First-principles data

According to GGA-PBE, VCrF5 [No. 15] has a volume per atom of 14.3 A^3/atom.
At the r²SCAN+U level, RuCoSr2O6 [No. 36] shows a volume per atom of 12.2 A^3/atom.
At the r²SCAN+rVV10 level, BrCl [Pbam] shows a volume per atom of 28.6 A^3/atom.
According to r²SCAN, SmIr2Ge2 [P4/nmm] has a volume per atom of 18.1 A^3/atom.
At the r²SCAN level, AuPd2Nd [No. 123] shows a volume per atom of 18.9 A^3/atom.
According to r²SCAN+rVV10, Cs2ZnCl2F2 [I4/mmm] has a volume per atom of 24.1 A^3/atom.
According to r²SCAN, IrMgO4 [No. 109] has a volume per atom of 10.8 A^3/atom.
At the r²SCAN+rVV10 level, TaNCl [No. 11] shows a volume per atom of 17.2 A^3/atom.
At the r²SCAN level, ordered In0.5Al1.5O3 [No. 155] shows a volume per atom of 9.5 A^3/atom.
According to r²SCAN, InCuY [No. 189] (without spin polarization) has a volume per atom of 20.9 A^3/atom.
According to r²SCAN+rVV10, SnCs4SeCl4 [No. 12] has a volume per atom of 38.5 A^3/atom.
At the r²SCAN+rVV10 level, RbSb2O5F [No. 8] shows a volume per atom of 16.9 A^3/atom.
In the lab, IrSe2 (Pnma) shows a volume of 19.35 Å³/atom (diffraction). According to GGA-PBE, IrSe2 [No. 205] has a volume per atom of 18.8 A^3/atom.
At the GGA-PBE level, Mn3Ge [No. 194] shows a volume per atom of 12.1 A^3/atom.
At the r²SCAN level, Os4MgYB4 [No. 22] (without spin polarization) shows a volume per atom of 14.2 A^3/atom.
At the r²SCAN level, AlBe2Co4B [No. 139] shows a volume per atom of 8.9 A^3/atom.
According to GGA-PBE, Li2Fe5F12 [C2/m] has a volume per atom of 11.8 A^3/atom.
According to r²SCAN+U, BeFeF4 [I41/amd] has a volume per atom of 10.4 A^3/atom.
At the GGA-PBE level, InPt2Np2 [No. 127] shows a volume per atom of 22.5 A^3/atom.
At the r²SCAN level, IrTiGe [No. 189] (without spin polarization) shows a volume per atom of 15.2 A^3/atom.
In experiments on CoF3 (R-3c), the volume is 12.09 Å³/atom (diffraction). According to r²SCAN+U, CoF3 [No. 20] has a volume per atom of 11.2 A^3/atom.
At the GGA-PBE level, ScTaGa [P4/nmm] shows a volume per atom of 19.6 A^3/atom.
According to GGA-PBE, Zn5Li13Si2 [No. 160] has a volume per atom of 15.0 A^3/atom.
At the r²SCAN level, Mg2Ni6BH [Fm-3m] shows a volume per atom of 10.3 A^3/atom.